- Li6VBr7Cl (I4mm): DFT-LDA calculated band gap 1.0 eV
- NbMo (Cmmm), (010) surface, 13.6 Å film: DFT (PBEsol) calculated band gap 0.0 eV
- trigonal AgCuCl2 (P3m1), (11-20)-oriented surface, film thickness 7.9 Å: hybrid DFT (HSE06) calculated band gap 2.9 eV
- orthorhombic ordered AlP0.8As0.2 (Imm2): vdW-DF-cx calculated band gap 1.4 eV
- triclinic ordered Hf0.5Zr0.5STe0.25Se0.75 (P1): hybrid DFT (HSE06) calculated band gap 2.0 eV
- rhombohedral GdTh2Fe9 (R3m): PBEsol+U calculated band gap 0.0 eV
- 4H-stannic sulfide: HSE06@PBE calculated band gap 1.9 eV [observed: band gap = 2.22 eV (4-layer polytype, optical absorption)]
- cubic PdAl2 (Fm-3m), (111)-oriented surface, film thickness 6.9 Å: DFT (PBE) calculated band gap 0.0 eV
- rhombohedral InGaO3 (R-3): HSE06@PBE calculated band gap 3.3 eV [observed: InGaO3 (β-Ga2O3 type, C2/m): band gap = 3.3 eV (approximate)]
- monoclinic ordered GeSe0.5Te0.5 (P21/m): HSE06@PBE calculated band gap 0.4 eV
- hafnium(IV) oxide, thin film exposing the (001) face, ca. 8 Å thick, outermost oxygen exchanged for selenium: DFT (PBEsol) calculated band gap 0.9 eV
- orthorhombic Na2LiGaAs2 (Cmce), (110)-oriented surface, film thickness 9.2 Å: HSE06@PBE calculated band gap 1.3 eV